First-principles data

Within SevenNet-l3i5 (machine-learned potential), CaCP2 [R-3m] (remark: doubtful: it relaxed to a cell whose proportions differ from the given one's by over 8%; without LO-TO splitting) is found to have a highest zone-center phonon of 1423 cm-1.
In experiments on Mg2Sn (antifluorite, Fm-3m) at ambient pressure, the highest zone-centre phonon is 221 cm⁻¹ (ceramic, 300 K, Raman spectroscopy). Within revPBE, antifluorite Mg2Sn [Fm-3m] (at 3 GPa) (remark: without LO-TO splitting) is found to have a highest zone-center phonon of 258 cm-1.
In experiments on InAs (P63mc), the highest zone-centre phonon is 217.2 cm⁻¹ (nanostructure, 78 K, Raman scattering). wurtzite InAs [P6_3mc] was studied in PET-OMAD-S (machine-learned potential) (remark: without LO-TO splitting), where its highest zone-center phonon equals 210 cm-1.
YMgGe (yttrium magnesium germanide) [P6_3/mmc] was studied in PBEsol (remark: without LO-TO splitting), where its highest zone-center phonon equals 309 cm-1.
Within r²SCAN, intermetallic AuGa2 [Fm-3m] (uniaxial strain ε = +2.4% along [001]) (remark: without LO-TO splitting) is found to have a highest zone-center phonon of 152 cm-1.
HgZnS2 (mercury zinc sulfide) [P3m1] was studied in Stillinger-Weber (force field) (remark: without LO-TO splitting), where its highest zone-center phonon equals 450 cm-1.
L12 HfIr3 (ε_biax = +2.4% in the (001) plane) was studied in PBEsol (remark: without LO-TO splitting), where its highest zone-center phonon equals 171 cm-1.
HfNbB2 (hafnium niobium boride) [R-3m] (at the lattice parameters of HfNbC2) was studied in r²SCAN (remark: without LO-TO splitting), where its highest zone-center phonon equals 687 cm-1.
Sc2AlN3 [Immm] was studied in PBEsol (remark: without LO-TO splitting), where its highest zone-center phonon equals 624 cm-1.
In experiments on ZrNCl (R-3m), the highest zone-centre phonon is 601 cm⁻¹ (Raman scattering). β-ZrNCl was studied in PBE+D3(BJ) (remark: without LO-TO splitting), where its highest zone-center phonon equals 608 cm-1.
HfTi3C4 (hafnium titanium carbide) [P4/mmm] was studied in PBEsol (remark: without LO-TO splitting), where its highest zone-center phonon equals 696 cm-1.
In the lab, AgGaSe2 (I-42d) shows a highest zone-centre phonon of 252 cm⁻¹ (by infrared spectroscopy). Within PBEsol, chalcopyrite AgGaSe2 [I-42d] (remark: without LO-TO splitting) is found to have a highest zone-center phonon of 236 cm-1.
In experiments on PbMoO4 (I41/a), the highest zone-centre phonon is 866 cm⁻¹ (powder, Raman). wulfenite (PbMoO4) [I4_1/a] was studied in PBEsol (remark: without LO-TO splitting), where its highest zone-center phonon equals 860 cm-1.
Within PET-OMAD-S (machine-learned potential), MgCdSe2 (magnesium cadmium selenide) [R-3m] (remark: without LO-TO splitting) is found to have a highest zone-center phonon of 243 cm-1.
Within PET-MAD-S 1.6 (machine-learned potential), Hf3CN2 [P-3m1] (remark: without LO-TO splitting) is found to have a highest zone-center phonon of 585 cm-1.
Within PBEsol, L10 TiAl (remark: without LO-TO splitting) is found to have a highest zone-center phonon of 311 cm-1.
Within LDA, L12 ScAl3 (remark: without LO-TO splitting) is found to have a highest zone-center phonon of 344 cm-1.
As measured, unstrained SnO2 (rutile, P42/mnm) has a highest zone-centre phonon of 776 cm⁻¹ (single crystal, B2g, Raman). tetragonal rutile SnO2 (uniaxial strain ε = -1% along [001]) was studied in rigid-ion Morse (force field) (remark: without LO-TO splitting), where its highest zone-center phonon equals 860 cm-1.
MgGeN2 [R3m] was studied in PBE (remark: without LO-TO splitting), where its highest zone-center phonon equals 797 cm-1.
Within PBEsol, Ta2NbCN2 [P3m1] (remark: without LO-TO splitting) is found to have a highest zone-center phonon of 682 cm-1.
Within PET-OMAD-S (machine-learned potential), B2 ScPt [Pm-3m] (remark: without LO-TO splitting) is found to have a highest zone-center phonon of 165 cm-1.
CaAl2Se4 (calcium aluminum selenide) [I-4] was studied in PET-OMAD-S+D3(BJ) (machine-learned potential) (remark: without LO-TO splitting), where its highest zone-center phonon equals 388 cm-1.
NiB (nickel boride) [Cmcm] (ε_biax = +1% in the (001) plane) was studied in PET-MAD-S 1.6 (machine-learned potential) (remark: without LO-TO splitting), where its highest zone-center phonon equals 734 cm-1.
Within PET-OMAD-S (machine-learned potential), HfZr2NbN4 (hafnium zirconium niobium nitride) [P-6m2] (remark: without LO-TO splitting) is found to have a highest zone-center phonon of 638 cm-1.